First-principles data

r2SCAN+U predicts that monoclinic Sm₂CoPdO₆ (space group P2₁/c, #14) has a 5d orbital population per Sm atom (occupied states) of 1.2, a samarium 5d band centre (filled states only, valence band top at zero) of -3.51 eV, a 3d orbital population per Co atom (occupied states) of 7.1, a cobalt 3d band centre (filled states only, valence band top at zero) of -2.89 eV, a 4d orbital population per Pd atom (occupied states) of 7.9 and a palladium 4d band centre (filled states only, valence band top at zero) of -3.93 eV.
DFT-r2SCAN predicts that tetragonal LaAgIn₆ (space group P4/mmm, #123) has a real dielectric function ε_1(633 nm) of -4.6 and an imaginary part of the dielectric constant at a wavelength of 633 nm of 29.
DFT-r2SCAN gives trigonal Ti₃InCN (space group P-3m1, #164) a product of resistivity and electron mean free path along the least favourable axis of 77.9 ×10⁻¹⁶ Ω m².
DFT-r2SCAN gives LaCrGe3 (space group P63/mmc) (remark: metallic, and in good metals electrons carry most of the heat) a B/G of 1.38, a longitudinal sound velocity of 4.72 km/s, a shear wave velocity of 2.86 km/s, a Debye velocity of 3.17 km/s, a θ_D of 348 K and a κ_min of 0.79 W m-1 K-1. In the lab, it shows a Debye temperature of 253 K (polycrystal, calorimetric, relaxation calorimetry).
DFT-r2SCAN predicts that monoclinic Co₃(C₄O₄)₂(OH)₂ (space group C2/m, #12) has a first-neighbor distance r(H–O) of 0.96 Å, a first-neighbor distance r(C–O) of 1.24 Å and a first-neighbor distance r(Co–O) of 2.02 Å.
r2SCAN shifted to the HSE06 gap with spin–orbit coupling predicts that tetragonal KIF (space group I4/mmm, #139) has a refractive index perpendicular to the c axis at 589 nm of 1.68 and a refractive index n_c at 589 nm of 2.45.
r2SCAN+rVV10 predicts that monoclinic Zr₂TiS₆ (space group C2/m, #12) has an intralayer electron effective mass of 0.71 m_0, an electron density-of-states effective mass of 1.9 m_0, a conduction band effective density of states N_c at 300 K of 6.8e+19 cm^-3, a ΔE to next CB of 0.22 eV, a hole effective mass m_p* of 0.74 m_0 and an intralayer hole effective mass of 2.6 m_0.
DFT-HSE06 predicts that monoclinic CaPu₄O₁₂ (space group C2/m, #12) has a theoretical bandgap energy of 2.11 eV.